Simulation summary

formula	space group	system	functional	remark	result	observed
TaGeC2	R3m, rhombohedral	-	PET-OMat-S (machine-learned potential)	-	bulk modulus 168 GPa	-
ordered Cd0.5Zn0.5S	P-4m2, tetragonal	+2.4% biaxial strain in the (001) plane, other dimensions held	SCAN	-	energy relative to the unstrained cell 10.36 meV/atom; mean in-plane stress, positive in tension 3.229 GPa	-
TaRuNiAl	P4mm	-	SevenNet-0 (machine-learned potential)	doubtful: it relaxed to a cell whose proportions differ from the given one's by over 8%; without LO-TO splitting	highest zone-center phonon frequency 259 cm⁻¹	-
TiRu2Ga	P4/mmm, tetragonal	on the lattice of TiRu2Al	DFT (PBE)	-	density of states within about 0.2 eV of the Fermi level 0.624 states/eV per atom; mean Fermi velocity 3.849 10⁵ m/s	-
B2PSb	R3m, rhombohedral	-1.5% uniaxial strain along [0001]	r2SCAN+D4	-	volume 14.5 Å³ per atom	-
calcite (calcium carbonate)	-	+1.6% biaxial strain in the (0001) plane	PW91	-	energy relative to the unstrained cell 2.540 meV/atom; mean in-plane stress, positive in tension 2.003 GPa	-
L12 Pt3Sn	Pm-3m, cubic	-	PET-OMAD-S (machine-learned potential)	-	volume 16.0 Å³ per atom	volume = 16.00 Å³/atom (diffraction)
hcp Re	P63/mmc	+1.5% biaxial strain in the (10-10) plane	DFT (PBE)	-	volume 15.2 Å³ per atom	unstrained Re (P63/mmc): volume = 14.71 Å³/atom (diffraction)
W2NiB2	Immm, orthorhombic	-	PET-OMat-S (machine-learned potential)	-	formation energy -0.43 eV per atom	-
cubic barium difluoride	-	-	DFT (PBEsol)	-	volume 19.2 Å³ per atom	volume = 19.86 Å³/atom (diffraction)
hexagonal-diamond Ge	P63/mmc	at 6 GPa	r2SCAN meta-GGA	-	calculated smallest direct gap 0.281 eV	-
HfSiSe	P4/nmm	-	DFT (PBEsol)	-	elastic constant C44 98.91 GPa; Poisson's ratio (Hill average) 0.220; longitudinal speed of sound in a polycrystal 5.133 km/s; transverse speed of sound in a polycrystal 3.075 km/s; elastic Debye temperature 389.5 K	-
ordered CdSe0.25S0.75	Cm, monoclinic	-	DFT (PBEsol)	-	density 5.058 g/cm³; mean distance to the nearest neighbour 2.540 Å; lattice constant a 15.40 Å; lattice constant b 4.175 Å; lattice constant c 7.227 Å; β of the conventional cell 118.0 °	-
NbCu3	Pm-3m, cubic	on the lattice of NbZn3	DFT (PBEsol)	-	mean distance to the nearest neighbour 2.744 Å; mean distance from the Cu site to its 12 nearest neighbours 2.744 Å	-
α-germanium(II) telluride	R3m, rhombohedral	-1% biaxial strain in the (0001) plane	DFT (PBEsol)	-	transverse speed of sound in a polycrystal 2.332 km/s; elastic Debye temperature 258.8 K	unstrained GeTe (R3m): transverse speed of sound = 1.8 km/s (polycrystal, resonant ultrasound spectroscopy), Debye temperature = 166 K (calorimetric, from liquid-helium-range heat capacity)
Ti3CN	R3m	-	DFT (PBEsol)	-	volume 11.3 Å³ per atom	-